Calculated properties

Task: estimate the LDA result for a (110) slab of caesium iodide (thickness ~10 Å, Rb replacing the outermost Cs atoms).
Answer: electron affinity 1.95 eV

Task: estimate the HSE06@PBE result for an atomically thin sheet of alpha-stannous selenide [#62] (2L).
Answer: electron affinity 3.43 eV
Experimentally, SnSe (orthorhombic (GeS-type, Pnma)) has an electron affinity of 4.03 eV ((100) face, photoemission plus optical absorption).

Task: estimate the PBE result for a (110) film of AlP (about 12 Å thick).
Answer: electron affinity 4.50 eV

Q: What does PBE+D3(BJ) give for a sheet of BaFI?
A: The electron affinity is 2.48 eV.